Calculated properties

DFT-r2SCAN predicts that orthorhombic TaW2MoP4 (#25) has a density of states within about 0.2 eV of the Fermi level of 0.377 states/eV per atom.
DFT-PBEsol gives rhombohedral ordered In0.2Ga0.8As0.2Sb0.8 (#160) (+2% biaxial strain in the (0001) plane, other dimensions held) a mean distance to the nearest neighbour of 2.657 Å, a shortest distance from As to its first shell of neighbours of 2.633 Å and a longest distance from As to its first shell of neighbours of 2.649 Å.
DFT-PBEsol gives orthorhombic TaSnS4 (#65) a density of 5.445 g/cm³, a mean distance to the nearest neighbour of 2.450 Å, a lattice constant a of 8.316 Å, a lattice constant b of 8.469 Å, a lattice constant c of 3.705 Å and a mean distance from the Ta site to its 6 nearest neighbours of 2.441 Å.
DFT (LDA) predicts that tetragonal CuSiP2 (#122) (+1.2% biaxial strain in the (001) plane) has a density of states within about 0.2 eV of the Fermi level of 0.559 states/eV per atom.
PET-MAD-S 1.6 (machine-learned potential) predicts that orthorhombic ordered Mg0.5Cd0.5F2 (#65) (-0.5% biaxial strain in the (001) plane) has a volume of 13.0 Å³ per atom.
DFT-PBE gives trigonal InGa2P3 (#156) (-2.4% biaxial strain in the (11-20) plane) an energy relative to the unstrained cell of 12.65 meV/atom and a mean in-plane stress, positive in tension of -3.795 GPa.
DFT (LDA) gives MgGeZn2O4 (Cm) (remark: doubtful: it includes the strain energy of another functional's geometry) a formation energy of -1.73 eV per atom.
PET-OMat-S (machine-learned potential) gives monoclinic MnGeSb2TeSe4 (#8) a lowest optical phonon at the zone centre (negative if imaginary) of -75.72 cm⁻¹.
DFT-PBE predicts that tetragonal AgCuSn (#139) (-2.4% uniaxial strain along [110]) has a mean transverse strain of 0.826 %.
PET-OMat-S (machine-learned potential) predicts that orthorhombic ordered Ta0.5Nb0.5As0.5P0.5 (#44) has a bulk modulus of 181 GPa.
MS2 gives a sheet of cupric fluoride (on the lattice of AgF2) a largest spin moment on one atom of 0.777 μB.
RPBE gives Cr2WMoN4 (Cm) a density of states within about 0.2 eV of the Fermi level of 0.629 states/eV per atom.
r2SCAN+D3(BJ) gives monoclinic Bi3SbSeTe5 (#8) (remark: doubtful: it includes the strain energy of another functional's geometry) a formation energy of -0.24 eV per atom.
DFT-PBEsol gives CeO (Fm-3m) (remark: doubtful) a density of states within about 0.2 eV of the Fermi level of 1.277 states/eV per atom.
DFT-PBE predicts that zinc-blende SiGe (F-43m) has a shear modulus (Hill average) of 56.19 GPa, a Young's modulus (Hill average) of 134.4 GPa, an energy relative to the P-3m1 structure of -0.59 meV/atom, a Poisson's ratio (Hill average) of 0.196 and a Vickers hardness (empirical estimate) of 8.485 GPa.
DFT-PBE predicts that trigonal bismuth scandate (#156) has a calculated band gap of 1.40 eV.
MACE-MPA-0 (machine-learned potential) gives MnSi (P213) (on the lattice of RhSi) (remark: without LO-TO splitting) a highest zone-center phonon frequency of 364 cm⁻¹. In the lab, unstrained MnSi (P213) shows a highest zone-centre phonon of 452 cm⁻¹ (single crystal, 17 K, Raman scattering).
DFT-PBEsol predicts that Ni2AuInSb (P3m1) has a formation energy of -0.20 eV per atom.
PET-OMat-S (machine-learned potential) predicts that Ru2NiCu (R-3m) has a shear modulus (Hill average) of 103.6 GPa, a Young's modulus (Hill average) of 268.4 GPa, an elastic constant C11 of 392.4 GPa, an elastic constant C12 of 156.1 GPa, an elastic constant C13 of 126.5 GPa and an elastic constant C33 of 368.2 GPa.
PET-OMat-S (machine-learned potential) predicts that orthorhombic ordered FeGe1.5Si0.5 (#42) has a volume of 14.0 Å³ per atom.
DFT-PBEsol predicts that tetragonal lithium calcium germanate (#121) (-1% biaxial strain in the (001) plane) has a lowest optical phonon at the zone centre (negative if imaginary) of 180.7 cm⁻¹ and a mean electronic relative permittivity of 3.363.
DFT-PBEsol gives tetragonal LuAgS2 (#141) a hole mass (harmonic mean over directions) of 0.451 m_e.
DFT-HSE06 gives Gd2GaAlO6 (R3) a calculated band gap of 5.68 eV.
DFT-PBEsol gives rhombohedral ordered MnTe0.75Se0.25 (#166) (+1.5% uniaxial strain along [0001]) a calculated band gap of 0.27 eV.
GFN1-xTB (tight binding) predicts that monoclinic PdNi3Si4 (#6) (+2% uniaxial strain along [001]) (remark: doubtful: it relaxed to a cell whose proportions differ from the given one's by over 8%) has an energy relative to the unstrained cell of 1.425 meV/atom and a uniaxial stress, positive in tension of 1.390 GPa.
revPBE predicts that orthorhombic W4Ni3 (#42) (remark: doubtful: it includes the strain energy of another functional's geometry) has a formation energy of 0.10 eV per atom.
DFT-PBEsol gives monoclinic Si2GeN4 (#11) (+2% uniaxial strain along [010], other dimensions held) a mean electron effective mass of 0.41 electron masses.
DFT-PBEsol gives hexagonal Ru2Ge (#194) (at 4.5 GPa) a volume of 13.5 Å³ per atom.
DFT-PBEsol gives monoclinic LaCuSTe (#14) (+1.5% biaxial strain in the (010) plane) a mean electron effective mass of 0.27 electron masses.
DFT-PBE predicts that cubic ZnMn2Te4 (#227) has a volume of 27.1 Å³ per atom.
MACE-MPA-0 (machine-learned potential) predicts that CoAgSi2As2 (R3m) has a lowest optical phonon at the zone centre (negative if imaginary) of -47.63 cm⁻¹.
RPBE gives a sheet of MnBiScTe4 (remark: doubtful) an ionization potential of 5.31 eV.